compound	symmetry	case	theory	remark	result	lab value
MnInO₃	R3m, rhombohedral	-	CHGNet 0.3.0 (machine-learned potential)	not the ground state	average volume per atom 12.2 Å3/atom	-
2H-SiC	P63mc	-	non-SCC DFTB (tight binding)	-	ΔE relative to R3m 11.54 meV per atom	-
ZrTi3O8	C222	-	PBE	-	CBM effective mass 0.69 m_0	-
ordered TiNCl₀.₅Br₀.₅	Pmm2, orthorhombic	-0.75% (001) biaxial strain	MS2	-	computed energy band gap 0.98 eV	-
SnCuPF	P4/mmm, tetragonal	-	PET-MAD-S 1.6 (machine-learned potential)	without LO-TO splitting	highest optical phonon frequency at Γ 398 cm^-1	-
SiGe₂N₄	P2₁/m, monoclinic	applied [001]–[010] shear of +1.5%	PET-MAD-S 1.6 (machine-learned potential)	-	ΔE vs. the undeformed cell 0.676 meV per atom; shear stress τ 1.246 GPa	-
Pb₆OTe₅	C2/m, monoclinic	-	PBE	doubtful	CBM effective mass 0.15 m_0	-
MgS	F-43m	+1.5% uniaxial strain along [111], other dimensions held	PBE+D3(BJ)	-	ΔE vs. the undeformed cell 1.530 meV per atom; uniaxial stress σ (positive in tension) 1.475 GPa	-
NbGe₂Sb	R3m, rhombohedral	-	PBEsol	-	formation energy from the elements 0.06 eV atom⁻¹	-
Ca3NAs	Pnma	+0.5% biaxial strain in the (010) plane	PET-MAD-S 1.6 (machine-learned potential)	-	average volume per atom 21.5 Å3/atom	unstrained Ca3NAs (Pnma): volume = 21.45 Å³/atom (diffraction)
Sr2ZrTiO6	P4mm	-	PBE	-	ΔE relative to Pmm2 4.60 meV per atom	-
K₄CdP₂	R3̄m, rhombohedral	+3% uniaxial deformation along [0001], cell otherwise fixed	HSE06@PBE	-	computed energy band gap 1.55 eV	-